{"compound": "CuAu-ordered Ga2AsP", "space_group": "P-4m2", "method": "Boltzmann equation in the hybrid HSE06", "relative coherence contribution to the lattice thermal conductivity at 300 K (BTE, HSE06) [%]": 0.13, "anisotropy factor κ_lat(max)/κ_lat(min) at T = 300 K from the BTE with the HSE06 hybrid functional": 1.18, "lowest directional lattice thermal conductivity at 300 K from the Boltzmann transport equation with HSE06 [W m⁻¹ K⁻¹]": 41.28, "mean relative phonon linewidth at 300 K (BTE, HSE06) [%]": 0.53, "direction-averaged lattice thermal conductivity κ_lat at 300 K from the HSE06 phonon BTE [W m⁻¹ K⁻¹]": 46.10, "HSE06 mean lattice thermal conductivity κ_lat at 300 K including boundary scattering in 20 nm grains [W m⁻¹ K⁻¹]": 6.22, "experiment": "GaP0.5As0.5 (alloy, F-43m): thermal conductivity 0.14 W/(cm K) (polycrystal, 273 K, Te-, Se- or Si-doped, n = 2-4e18 cm-3)"}
{"compound": "W2N", "space_group": "P63/mmc", "method": "rev-vdW-DF2", "E_f [eV per atom]": -0.31, "experiment": "W2N (face-centred cubic, Fm-3m): formation enthalpy -17.2 kcal/mol"}
{"compound": "ErZn3P3", "space_group": "P63/mmc", "method": "DFT (r2SCAN)", "calculated density [g/cm3]": 5.67, "energy relative to competing phases [meV per atom]": -14}
{"compound": "wurtzite aluminum nitride", "method": "DFT (r2SCAN)", "BTE-calculated LTC along the a axis at 300 K using r2SCAN [W m⁻¹ K⁻¹]": 349.62, "κ_lat,b (300 K, BTE, r2SCAN) [W m⁻¹ K⁻¹]": 349.62, "c-axis phonon thermal conductivity κ_ph at T = 300 K (Boltzmann transport equation, r²SCAN meta-GGA) [W m⁻¹ K⁻¹]": 311.57, "phonon mean free path at which the normalized cumulative κ_L reaches 0.5 (BTE with r2SCAN, T = 300 K) [nm]": 273.1, "isotopically pure average lattice thermal conductivity at 300 K (r2SCAN, BTE) [W m⁻¹ K⁻¹]": 337.26, "4-phonon to total scattering rate ratio for heat-carrying modes (phonon BTE, r2SCAN, 300 K) [%]": 2.1, "experiment": "thermal conductivity 285 W/(m K) (295 K), thermal conductivity 180 W/(m K) (ceramic, sintered)"}
{"compound": "CdAlAsSe", "space_group": "Pca2₁", "method": "DFT (r2SCAN)", "net magnetic moment μ [Bohr magnetons per atom]": 0.00}
{"compound": "InSbS", "space_group": "C2/m", "method": "hybrid DFT (HSE06)", "computed band gap [eV]": 1.41}
{"compound": "BiCd₄O(BO₃)₃", "space_group": "Cm", "method": "DFT (r2SCAN)", "net magnetic moment μ [Bohr magnetons per atom]": 0.00}
{"compound": "Sr3MoO6", "space_group": "Cmc21", "method": "hybrid DFT (HSE06)", "computed band gap [eV]": 2.80}
{"compound": "ordered Ga₀.₅Al₀.₅P", "space_group": "P4̄m2", "method": "Boltzmann equation in r2SCAN", "proportion of κ_L due to wave-like phonon tunnelling at 300 K (Boltzmann equation, r2SCAN) [%]": 0.10, "ratio of κ_L in the most conductive direction to that in the least conductive at 300 K (Boltzmann transport, r²SCAN)": 1.32, "minimum over directions of the lattice thermal conductivity κ_l at 300 K from r2SCAN Boltzmann transport [W m⁻¹ K⁻¹]": 43.31, "mean relative phonon linewidth at 300 K (BTE, r2SCAN) [%]": 0.44, "average lattice thermal conductivity at 300 K from the Boltzmann transport equation with r2SCAN [W m⁻¹ K⁻¹]": 52.59, "average lattice thermal conductivity at 300 K for a grain size of 20 nm (r2SCAN) [W m⁻¹ K⁻¹]": 7.5}
{"compound": "Al₂(CN₂)₃", "space_group": "R3̄c", "method": "HSEsol", "net magnetic moment μ [Bohr magnetons per atom]": 0.00}
{"compound": "PdRhO2", "space_group": "R-3m", "method": "hybrid DFT (HSE06)", "net magnetic moment μ [Bohr magnetons per atom]": 0.00}
{"compound": "Ta₂Cr₃Si(213̄0) slab", "space_group": "P6₃/mmc", "system": "no spin", "method": "DFT (r2SCAN)", "work function [eV]": 4.06}